trigonal BaIrO6Si in #149 | optB88-vdW | net magnetic moment 0.13 μB/atom
rhombohedral F2NiPt in #166, biaxial ε∥ = +1.2%, (0001) plane | r2SCAN+rVV10 | net magnetic moment 0.50 μB/atom
stannite Cu2MnSnS4 in I-42m | PBEsol | net magnetic moment 0.60 μB/atom; vs lab value: saturation moment per atom 0.5875 μB (in a saturating field, 1.4 K, vibrating-sample magnetometry)
Co2FeSi in Fm-3m | LDA | net magnetic moment 1.26 μB/atom; vs lab value: saturation moment per atom 1.49 μB
tetragonal CrPbRh2 in #139, biaxial ε∥ = +1%, (001) plane | PBEsol+SOC | net magnetic moment 0.00 μB/atom
orthorhombic Pd3Rh in #47 | HSE12s (remark: doubtful) | net magnetic moment 0.74 μB/atom
Fe3CuN in Pm-3m | WC | net magnetic moment 1.35 μB/atom
Gd4PtHg2Ga in Pmmm, -0.75% uniaxial strain along [010] | r2SCAN | net magnetic moment 3.69 μB/atom